First-principles data

* IrBa$_3$O$_6$, (010) slab, film thickness ~12 Å, plane indexed on the ordered lattice: r2SCAN (remark: not the ground state) valence band maximum below the vacuum level 3.9 eV
* Ba2ScBiO6 in Fm-3m, neutral O interstitial, 30-atom cell: HSE06 calculated largest spacing between adjacent energy levels near the Fermi level 3.575 eV, calculated energy separation between the highest filled and lowest empty states 3.575 eV
* Sn$_8$Ni$_7$ in P2/m, neutral Ni vacancy (site 1 of 5), 30 atoms per supercell: PBEsol density of states N(E) averaged over approximately E$_F$ ± 0.4 eV 0.433 states/eV per atom
* eulytine (Bi$_4$Si$_3$O$_{12}$): mBJ calculated largest spacing between adjacent energy levels near the Fermi level 5.211 eV, calculated energy separation between the highest filled and lowest empty states 5.211 eV [lab value: optical gap 4.35 eV (single crystal, transmission cut-off wavelength)]
* InSbTe$_2$ in R3m: r2SCAN Voigt–Reuss–Hill shear modulus 11.75 GPa, E$_{VRH}$ 29.94 GPa, elastic stiffness coefficient c$_{11}$ 48.40 GPa, elastic stiffness coefficient c$_{12}$ 18.17 GPa, elastic stiffness coefficient c$_{13}$ 12.52 GPa
* (100) GaRhV$_2$ surface in I4/mmm, 6.2-Å-thick slab: PBEsol surface formation energy 2.4 J/m^2
* (101) Sr$_6$Sb$_3$O$_2$ surface in I4/mmm, 14.6-Å-thick slab: r2SCAN average nearest-neighbor distance ⟨d$_{NN}$⟩ 2.714 angstrom, geometric slab thickness excluding atomic radii 13.85 angstrom, closest atom–atom distance 2.359 angstrom
* La3Bi2Se in P-3m1: PET-OMat-S (machine-learned potential) bulk modulus 53 GPa
* Sn$_2$Pd$_9$Pt in P4/mmm, Cd incorporated on the Sn sublattice, sublattice concentration 1/4: PBEsol substitution energy 0.9 eV
* (10-10) GaIn$_2$Mg$_6$ surface in P-62m, 20.8-Å-thick slab: r²SCAN+SOC (remark: doubtful: it includes the strain energy of another functional's geometry) surface formation energy 0.7 J/m^2
* AlZrHf$_2$ in P4/mmm, neutral Hf-on-Zr antisite, 32 atoms per supercell, pure elements as reference: PET-OMAD-S (machine-learned potential) energy of formation 0.1 eV
* (010) Sn$_3$Pd$_2$RhY$_2$La surface in Amm2, 19.4-Å-thick slab: r2SCAN calculated E$_g$ 0.0 eV